DFT results

We ran rVV10 on Nb2TaCN2 [P-6m2, no. 187] and found that its average DOS within approximately ±0.2 eV of the Fermi level is 0.434 states/eV per atom. When Ba2N [R-3m, no. 166] (+2.4% biaxial strain in the (0001) plane) is calculated with r2SCAN+D4, the average DOS within approximately ±0.2 eV of the Fermi level is 0.468 states/eV per atom and the average v_F is 3.435 10⁵ m/s. When ordered Hf0.5Zr0.5B [P4/mmm, no. 123] is calculated with optB88-vdW, the average DOS within approximately ±0.2 eV of the Fermi level is 0.578 states/eV per atom and the average v_F is 6.406 10⁵ m/s. We ran PBE on TaHfC2 [P4/mmm] (on the lattice of TaNbC2) and found that its average DOS within approximately ±0.2 eV of the Fermi level is 0.252 states/eV per atom and its average v_F is 8.353 10⁵ m/s. When CsCl-type InRh is calculated with LDA, the average DOS within approximately ±0.2 eV of the Fermi level is 0.620 states/eV per atom and the average v_F is 3.996 10⁵ m/s. We ran PBEsol on HfC [Fm-3m] (on the lattice of NbC) and found that its average DOS within approximately ±0.2 eV of the Fermi level is 0.138 states/eV per atom, its direction-averaged Drude plasma frequency is 3.586 eV and its directionally averaged resistivity–mean free path product is 27.47 10⁻¹⁶ Ω m². When V2C [P-3m1, no. 164] is calculated with r2SCAN, the average DOS within approximately ±0.2 eV of the Fermi level is 0.402 states/eV per atom. When hcp Re [P63/mmc] (at 10 GPa) is calculated with r2SCAN, the average DOS within approximately ±0.2 eV of the Fermi level is 0.725 states/eV per atom, the direction-averaged Drude plasma frequency is 7.901 eV, the free-carrier plasma energy in the ab plane is 7.248 eV, the intraband plasma frequency ω_p (E ∥ c) is 9.066 eV, the directionally averaged resistivity–mean free path product is 5.893 10⁻¹⁶ Ω m² and the in-plane ρ_0 × λ (⊥ c) is 6.982 10⁻¹⁶ Ω m². When WC-type MoC is calculated with r2SCAN, the average DOS within approximately ±0.2 eV of the Fermi level is 0.198 states/eV per atom and the average v_F is 5.820 10⁵ m/s. We ran PBE on TaGeSi [P4/nmm] and found that its average DOS within approximately ±0.2 eV of the Fermi level is 0.271 states/eV per atom. When Ag2BC2 [I4/mmm, no. 139] is calculated with r2SCAN, the average DOS within approximately ±0.2 eV of the Fermi level is 0.334 states/eV per atom, the direction-averaged Drude plasma frequency is 4.812 eV, the free-carrier plasma energy in the ab plane is 5.847 eV, the intraband plasma frequency ω_p (E ∥ c) is 1.043 eV, the directionally averaged resistivity–mean free path product is 12.69 10⁻¹⁶ Ω m² and the in-plane ρ_0 × λ (⊥ c) is 8.581 10⁻¹⁶ Ω m². When NiAs-type SnIr (+0.8% biaxial strain in the (0001) plane) is calculated with r2SCAN, the average DOS within approximately ±0.2 eV of the Fermi level is 0.382 states/eV per atom, the average v_F is 8.213 10⁵ m/s, the direction-averaged Drude plasma frequency is 6.397 eV, the free-carrier plasma energy in the ab plane is 6.910 eV, the intraband plasma frequency ω_p (E ∥ c) is 5.221 eV and the directionally averaged resistivity–mean free path product is 11.10 10⁻¹⁶ Ω m². When fluorite-type ScH2 [Fm-3m, no. 225] is calculated with WC, the average DOS within approximately ±0.2 eV of the Fermi level is 0.235 states/eV per atom and the average v_F is 5.602 10⁵ m/s. We ran PBE on fcc Ir (+3.6% shear strain between [001] and [110]) and found that its average DOS within approximately ±0.2 eV of the Fermi level is 0.967 states/eV per atom, its average v_F is 7.481 10⁵ m/s, its direction-averaged Drude plasma frequency is 10.40 eV, its directionally averaged resistivity–mean free path product is 3.728 10⁻¹⁶ Ω m², its strain energy is 15.27 meV per atom and its shear stress component is 9.433 GPa. Experiment gives Ir (Fm-3m) a product of resistivity and mean free path of 3.8 10⁻¹⁶ Ω m² (film, 295 K, by Fuchs' model, Fuchs-Sondheimer fit of resistivity against thickness). We ran r2SCAN on RuCu2Al [Fm-3m] (on the lattice of ZrCu2Al) and found that its average DOS within approximately ±0.2 eV of the Fermi level is 0.695 states/eV per atom, its average v_F is 3.462 10⁵ m/s, its direction-averaged Drude plasma frequency is 4.351 eV and its directionally averaged resistivity–mean free path product is 10.98 10⁻¹⁶ Ω m². We ran revPBE on RuW3 [Pm-3m, no. 221] (on the lattice of W3Ni) and found that its average DOS within approximately ±0.2 eV of the Fermi level is 0.945 states/eV per atom and its average v_F is 5.947 10⁵ m/s. We ran r2SCAN on Ti2MoN3 [I4/mmm, no. 139] and found that its average DOS within approximately ±0.2 eV of the Fermi level is 0.487 states/eV per atom, its Hill shear modulus is 141.2 GPa, its Hill Young's modulus E_H is 368.3 GPa, its c11 is 514.2 GPa, its c12 is 289.7 GPa and its c13 is 143.6 GPa. When face-centered cubic Na is calculated with PBEsol, the average DOS within approximately ±0.2 eV of the Fermi level is 0.461 states/eV per atom, the average v_F is 10.61 10⁵ m/s, the direction-averaged Drude plasma frequency is 6.032 eV, the directionally averaged resistivity–mean free path product is 13.96 10⁻¹⁶ Ω m² and the structural energy difference ΔE relative to the bcc phase is -4.92 meV per atom. Experiment gives Na (Im-3m) a plasma energy of 5.7 eV (by fitting optical data). When TaTiCN [P3m1, no. 156] (on the lattice of ZrTaCN) is calculated with AM05, the average DOS within approximately ±0.2 eV of the Fermi level is 0.306 states/eV per atom and the average v_F is 3.813 10⁵ m/s. When fcc Pt is calculated with LDA, the average DOS within approximately ±0.2 eV of the Fermi level is 1.765 states/eV per atom, the average v_F is 4.387 10⁵ m/s, the direction-averaged Drude plasma frequency is 8.906 eV and the directionally averaged resistivity–mean free path product is 3.440 10⁻¹⁶ Ω m². In the lab, it shows a plasma energy of 5.15 eV (Drude fit by eye to infrared optical constants). We ran PBEsol on alpha-Sc and found that its average DOS within approximately ±0.2 eV of the Fermi level is 1.909 states/eV per atom, its average v_F is 2.481 10⁵ m/s, its Hill shear modulus is 34.39 GPa, its Hill Young's modulus E_H is 86.01 GPa, its c11 is 106.8 GPa and its c12 is 39.02 GPa. Measurements on it find a shear modulus of 29.1 GPa (CRC handbook value), a Young's modulus of 74.4 GPa (α, 300 K), a C11 of 98.1 GPa (α, close-packed hexagonal, single crystal, 300 K) and a C12 of 39.7 GPa (hexagonal, single crystal, 298 K). When C15 Rh2Lu [Fd-3m, no. 227] is calculated with PBEsol, the average DOS within approximately ±0.2 eV of the Fermi level is 0.576 states/eV per atom, the Hill shear modulus is 80.19 GPa, the Hill Young's modulus E_H is 210.1 GPa, the c11 is 262.0 GPa, the c12 is 145.4 GPa and the c44 is 99.30 GPa. We ran PBEsol on Y2C [R-3m, no. 166] (+3% uniaxial strain along [0001]) and found that its average DOS within approximately ±0.2 eV of the Fermi level is 0.909 states/eV per atom, its average v_F is 2.439 10⁵ m/s, its direction-averaged Drude plasma frequency is 2.702 eV, its free-carrier plasma energy in the ab plane is 3.088 eV, its intraband plasma frequency ω_p (E ∥ c) is 1.685 eV and its directionally averaged resistivity–mean free path product is 17.91 10⁻¹⁶ Ω m². When TlCa [Pm-3m, no. 221] (on the lattice of CaHg) is calculated with rSCAN, the average DOS within approximately ±0.2 eV of the Fermi level is 0.398 states/eV per atom. When AlLaGe [I4_1md, no. 109] is calculated with revPBE+D3(BJ) (remark: doubtful), the average DOS within approximately ±0.2 eV of the Fermi level is 0.172 states/eV per atom. We ran WC on NiCoGe2 [P4/mmm, no. 123] and found that its average DOS within approximately ±0.2 eV of the Fermi level is 0.709 states/eV per atom, its average v_F is 3.771 10⁵ m/s, its DOS spin polarization near E_F is -34.58 % and its maximum local spin moment is 0.437 μ_B. When alpha-Hf is calculated with PBE, the average DOS within approximately ±0.2 eV of the Fermi level is 0.781 states/eV per atom, the average v_F is 3.602 10⁵ m/s, the direction-averaged Drude plasma frequency is 4.250 eV, the free-carrier plasma energy in the ab plane is 4.163 eV, the intraband plasma frequency ω_p (E ∥ c) is 4.418 eV and the directionally averaged resistivity–mean free path product is 13.58 10⁻¹⁶ Ω m². We ran AM05 on Cu2LiGe [Fm-3m, no. 225] and found that its average DOS within approximately ±0.2 eV of the Fermi level is 0.228 states/eV per atom and its average v_F is 10.97 10⁵ m/s. We ran PBE on L10 NiCu [P4/mmm] (remark: doubtful) and found that its average DOS within approximately ±0.2 eV of the Fermi level is 1.210 states/eV per atom. When breithauptite (NiSb) [P6_3/mmc, no. 194] is calculated with PBEsol, the average DOS within approximately ±0.2 eV of the Fermi level is 0.503 states/eV per atom, the average v_F is 6.212 10⁵ m/s, the Hill shear modulus is 56.46 GPa, the Hill Young's modulus E_H is 147.8 GPa, the c11 is 196.0 GPa and the c12 is 105.5 GPa. We ran vdW-DF-C09 on Ca3SiN [Pm-3m, no. 221] (on the lattice of Ca3GeN) and found that its average DOS within approximately ±0.2 eV of the Fermi level is 0.755 states/eV per atom. We ran optB88-vdW on cubic SnMg2 (+3% biaxial strain in the (001) plane, other dimensions held) and found that its average DOS within approximately ±0.2 eV of the Fermi level is 0.099 states/eV per atom, its strain energy is 14.10 meV per atom and its average in-plane normal stress (+ tensile, − compressive) is 2.618 GPa.